First-principles data

Within r2SCAN+D3(BJ), Se-site As in WSSe (P-3m1) (substituted fraction x = 1/8) is found to have a theoretical width of the largest electronic gap close to E_F of 0.776 eV and a theoretical energy of the lowest unoccupied state relative to the highest occupied state of 0.000 eV. As measured, WSSe (P3m1) has an optical gap of 1.9 eV (film, 1 layer, 0 K, photoluminescence). TaMo3N4 (P-3m1) was studied in DFT-PBEsol, where its formation energy per atom equals -0.72 eV atom⁻¹. Within DFT-PBEsol, the (010) surface of MoGeSi (Cmmm) (4.0-Å-thick slab) (remark: doubtful: it includes the strain energy of another functional's geometry) is found to have a γ_surf of 2.08 J/m^2. Within HSEsol, In2Ga4Al6As3P9 (P1) (remark: doubtful: it includes the strain energy of another functional's geometry) is found to have an energy of mixing ΔE_mix (reference states: InGa2Al3As6 and InGa2Al3P6, both in space group P1) of 3.778 meV per atom. Neutral antisite Al on the Sb sublattice (next to 3 Al and 1 Sc) in ScAlSb2 (R3m) (28 atoms per supercell, pure elements as reference) was studied in DFT-r2SCAN (remark: doubtful: it includes the strain energy of another functional's geometry), where its ΔE_f equals 2.84 eV. Within HSE03, the (11-20) surface of InGaAlP3 (P3m1) (7.9 Å film) is found to have a theoretical minimum vertical band gap of 2.105 eV. The neutral Xe interstitial in ordered Ge0.125Si0.875 (P3m1) (32-atom supercell, Ge-rich conditions) was studied in rSCAN (remark: doubtful: it includes the strain energy of another functional's geometry), where its ΔE_f equals 8.38 eV. Within SCAN, the (0001) surface of Ge (P63/mmc) (12.0 Å film) (remark: doubtful) is found to have a DOS within ~0.2 eV of E_F of 0.448 states/eV per atom. Within GLLB-SC, SnGe3Se2Te2 (Pm) (remark: doubtful) is found to have a hole effective mass (harmonic mean over directions) of 0.213 m_e. The (11-20) surface of La3LuO6 (P3m1) (7.7-Å-thick slab) was studied in DFT-PBE, where its ionisation energy equals 4.10 eV. Within PET-OMat-S (machine-learned potential), PdNiSi2 (P21/m) (remark: without LO-TO splitting) is found to have an ω_max(Γ) of 374 cm-1. Within DFT-PBEsol, the (110) surface of MgNi2Ga (Fm-3m) (6.2-Å-thick slab) is found to have an electron work function of 4.37 eV. An ultrathin sheet of ε-GaSe (1 monolayer) was studied in r2SCAN+D3(BJ) (remark: doubtful: it includes the strain energy of another functional's geometry), where its formation energy per atom equals -0.64 eV atom⁻¹. The (100) surface of Ni3IrGe2Si2 (I4mm) (6.9-Å-thick slab) was studied in DFT-PBE, where its electron work function equals 4.69 eV. The (100) surface of Pb4SnSe5 (I4/mmm) (8.8-Å-thick slab) was studied in DFT-PBE, where its mean nearest-neighbour distance equals 2.869 Å, its slab thickness between the outermost nuclei equals 6.602 Å and its min. internuclear distance equals 2.818 Å. Within HSEsol, an ultrathin sheet of InS is found to have an ionisation energy of 6.99 eV.